Simulation summary

PBEsol predicts that Cr2ZrCN2 [I4mm, #107] ((001)-plane biaxial strain: -1.2%) has a mean atomic volume of 10 Å^3/atom.
r2SCAN predicts that ZrTaVSi6 [P2, #3] has a mean atomic volume of 15 Å^3/atom.
PBE+D3(BJ) gives GeSSe [P3m1] a mean atomic volume of 21 Å^3/atom.
PBEsol predicts that MnReS4 [P2/m, #10] has a mean atomic volume of 14 Å^3/atom.
PBE gives ZrNb5N6 [R32, #155] (external pressure of 3 GPa) a mean atomic volume of 11 Å^3/atom.
MACE-MPA-0 (machine-learned potential) gives Cs2Zn3N2Te [P6/mmm, #191] a mean atomic volume of 30 Å^3/atom.
LDA gives Si (silicon) [I-43m, #217] (+1.2% axial strain in the [001] direction) a mean atomic volume of 22 Å^3/atom. In the lab, unstrained Si (Fd-3m) shows a volume of 20.02 Å³/atom (298 K, diffraction).
PBE+U predicts that GdMnSi2 [I4_1/amd, #141] has a mean atomic volume of 17 Å^3/atom.